Computed values

| Crystal | Symmetry | Case | experiment | Theory | Remark | Result |
|---|---|---|---|---|---|---|
| Bi4InGa3 | Cm, monoclinic | - | - | MACE-MPA-0 (machine-learned potential) | - | formation energy from the elements 0.02 eV/atom |
| 1T-NbTe2 | P-3m1, trigonal | - | NbTe2 (monoclinic distorted 1T, C2/m): highest zone-centre phonon = 254.1 cm⁻¹ (Raman spectroscopy) | PBE+D3(BJ) | without LO-TO splitting | highest phonon wavenumber at q = 0 (without LO–TO splitting) 259 cm⁻¹ |
| SrLi2GeS4 | I-42m, tetragonal | biaxial ε∥ = +0.8%, (001) plane | - | LDA | - | strain along the (001) plane normal -0.777 % |
| Al3CuNiCo | Cmcm, orthorhombic | 9 GPa | - | r2SCAN | - | maximum first-shell bond length around cobalt 2.892 Å; ΔV/V0 -4.933 % |
| AlF3 | Pm-3m, cubic | - | - | PBEsol | doubtful | mh* (harmonic average over directions) 2.667 m_e |
| ThB6 | Pm-3m, cubic | biaxial ε∥ = -1.6%, (001) plane | unstrained ThB6 (Pm-3m): density = 6.99 g/cm³ (298 K) | r2SCAN | - | ρ 7.326 g/cm3; mean nearest-neighbor separation 1.801 Å; shortest center-to-vertex distance in the B coordination polyhedron 1.597 Å; maximum first-shell bond length around boron 1.747 Å; strain along the (001) plane normal 0.233 % |
| IrCS4 | P21/c | -0.75% uniaxial strain along [100] | - | PET-MAD-S 1.6 (machine-learned potential) | - | strain energy Es 0.408 meV per atom; uniaxial stress (tension positive) -0.932 GPa |
| RuNi2Si6 | Immm | - | - | LAK | doubtful: it includes the strain energy of another functional's geometry | formation energy from the elements -0.24 eV/atom |
| Ga3InSe3S | P3m1, trigonal | biaxial ε∥ = -1.6%, (0001) plane | - | PBE+D3(BJ) | - | a 3.727 Å; c lattice constant 16.14 Å; ρ 5.071 g/cm3; mean nearest-neighbor separation 2.476 Å; shortest center-to-vertex distance in the S coordination polyhedron 2.385 Å; maximum first-shell bond length around sulfur 2.385 Å |
| Tl5CuSe8 | P-42m, tetragonal | - | - | LDA | - | softest optical mode frequency at q = 0 (negative if unstable) 26.53 cm⁻¹ |
| Pt6Eu2As3 | I4_1/amd, tetragonal | - | - | PBE+U | - | formation energy from the elements -0.69 eV/atom |
| Pt3CdSe4 | - | sheet, on the lattice of Pt3GeSe4 | - | optB88-vdW | doubtful | IP 5.55 eV |